NiWO4 (Cmmm) (spin-unpolarized) was studied in rev-vdW-DF2, where its volume per atom equals 10 A^3/atom. When NiWO4 (P2/c) is measured, the volume is 10.65 Å³/atom (diffraction).